With LAK, we obtain for L12 CrPt3 (Pm-3m) ((001) biaxial strain, ε = -1.5%) a volume of 15 Å³ per atom. As measured, unstrained CrPt3 (Pm-3m) has a volume of 14.52 Å³/atom (diffraction). Calculations on monoclinic Ca2ZnCd3Ga2Al2 (C2) with PET-OMat-S (machine-learned potential) yield a volume of 22 Å³ per atom. Calculations on chalcopyrite MgSiAs2 (I-42d) (at 0.5 GPa) with PBEsol yield a volume of 23 Å³ per atom. With GFN1-xTB (tight binding), we obtain for SnSiGe2 (R3m) (at 0.5 GPa) a volume of 25 Å³ per atom. Calculations on rhombohedral PdRuF6 (R-3) ((0001) biaxial strain, ε = +1%) with r2SCAN yield a volume of 13 Å³ per atom. With WC, we obtain for tetragonal CaAg2O4 (I41/a) a volume of 13 Å³ per atom. Calculations on hexagonal Ti2RhPtPb2 (P-6m2) with rev-vdW-DF2 yield a volume of 18 Å³ per atom. Calculations on cubic Be4IrGa (F-43m) with PBEsol yield a volume of 9 Å³ per atom. Calculations on rhombohedral Ba3Sb2O8 (R-3m) ((0001) biaxial strain, ε = +1.2%) with LDA yield a volume of 17 Å³ per atom. With r2SCAN+SOC, we obtain for monoclinic Cu2HgSnSe3Te (Cm) a volume of 26 Å³ per atom. Calculations on cubic NiCuTe (F-43m) with PBEsol yield a volume of 16 Å³ per atom. Calculations on HgSe (R3m) with PET-MAD-S 1.6 (machine-learned potential) yield a volume of 30 Å³ per atom. Measurements on HgSe (F-43m) find a volume of 27.98 Å³/atom (diffraction). Calculations on rhombohedral SrBi2Al2O7 (R32) with MACE-MPA-0 (machine-learned potential) yield a volume of 17 Å³ per atom. Calculations on tetragonal B4P2NSb (P-4m2) with MS0 yield a volume of 12 Å³ per atom. Calculations on TaFe2Ni (P4/mmm) (at 2.5 GPa) with AM05 yield a volume of 12 Å³ per atom. Calculations on trigonal B2Al4AsSb5 (P3m1) with mBEEF yield a volume of 24 Å³ per atom.